monoclinic Br1 I1 In2 Te2 [Cm] / rVV10 / atomic volume: 37.7 Å³/atom
black P [Cmce] / HSE06+D3(BJ) / atomic volume: 17.5 Å³/atom [measured: volume 19.03 Å³/atom (293 K, diffraction)]
monoclinic Cs₃RbPd₂Se₄ (cesium rubidium palladium selenide) [C2] / DFT-PBEsol / atomic volume: 30.6 Å³/atom
rhombohedral F3 Na3 O3 Te1 [R3], pressurized to 3 GPa / DFT (r2SCAN) / atomic volume: 12.6 Å³/atom
orthorhombic As2 In3 P1 [Imm2] / DFT (r2SCAN) / atomic volume: 27.5 Å³/atom
cubic YScIrZn intermetallic [F4̄3m] / MACE-MPA-0 (machine-learned potential) / atomic volume: 19.5 Å³/atom
antiperovskite Ti₃InN / DFT (LDA) / atomic volume: 13.9 Å³/atom
tetragonal As4 Ge1 Hg2 Si1 [I4̄], -1% uniaxial strain parallel to [001] / B1WC / atomic volume: 24.0 Å³/atom
orthorhombic SrZnInGe₂ (strontium zinc indium germanide) [Imm2] / PET-OMAD-S (machine-learned potential) / atomic volume: 22.5 Å³/atom
trigonal BaPb₂Te₃ (barium lead telluride) [P3̄m1] / hybrid DFT (HSE06) / atomic volume: 37.6 Å³/atom
orthorhombic O4 Si1 Sn1 [Cmmm], (001)-plane biaxial strain: -3% / SevenNet-l3i5 (machine-learned potential) / atomic volume: 9.8 Å³/atom
tetragonal GaAl₂N₃ (gallium aluminum nitride) [P4/nmm], (110)-plane biaxial strain: +2.4% / PET-OMat-S+D3(BJ) (machine-learned potential) / atomic volume: 8.9 Å³/atom
NbMoCu [P4/nmm] / PET-OMat-S (machine-learned potential) / atomic volume: 15.5 Å³/atom
monoclinic Hf1 Pt2 S2 Se4 [Cm] / r²SCAN+D3(BJ) / atomic volume: 21.9 Å³/atom
triclinic TaMo₅ intermetallic [P1̄] / HSE12s / atomic volume: 15.7 Å³/atom
trigonal CaYAu₂Ge₂ (calcium yttrium gold germanide) [P3̄m1] / DFT-PBEsol / atomic volume: 20.9 Å³/atom